Simulation summary

Q: What does PBE give for a neutral O interstitial in rock-salt TaC in Fm-3m (32-atom cell)?
A: The density of states within about 0.4 eV of the Fermi energy is 0.302 states/eV per atom.

Task: estimate the PBE+D3(BJ) result for Zr_Hf (site 3 of 4) in Hf₄S₂Se₃Te₃ in No. 156 (sublattice concentration 1/12).
Answer: ΔE_sub -0.10 eV

Q: What does PBE give for a 2D form of Mo₄Te₅Se₃?
A: The average nearest-neighbor distance is 2.621 Å, the vertical height h between the lowest and highest atoms is 3.749 Å, the unit-cell parameter a is 6.911 Å, the length of lattice vector b is 11.95 Å, the average distance from Se to its 3 nearest neighbors is 2.549 Å and the average distance from Te to its 3 nearest neighbors is 2.727 Å.

Q: What does r2SCAN+D3(BJ) give for P_Te (site 3 of 3) in BiSb₃Se₃Te₃ in No. 8 (sublattice concentration 1/9)?
A: The ΔE_sub is 1.14 eV.

Q: What does PBE+D3(BJ) give for a 2D form of Sb₂Se₂Te in No. 160 (3 monolayers)?
A: The average nearest-neighbor distance is 2.910 Å, the vertical height h between the lowest and highest atoms is 26.13 Å and the average layer-to-layer distance is 9.589 Å.

Q: What does PBEsol give for low cristobalite (SiO₂)?
A: The volume per atom is 14.6 Å^3/atom.
Experiment gives SiO2 (P41212) a volume of 14.40 Å³/atom (338 K, diffraction).

Q: What does SevenNet-0 (machine-learned potential) give for the (001) surface of rock-salt InN in Fm-3m (11.6 Å film)?
A: The specific surface energy is 0.30 J m-2.

Task: estimate the PBE result for diamond-cubic Ge(110) in No. 227 (10.2 Å thick hydrogen-passivated film).
Answer: electron affinity (EA) 3.82 eV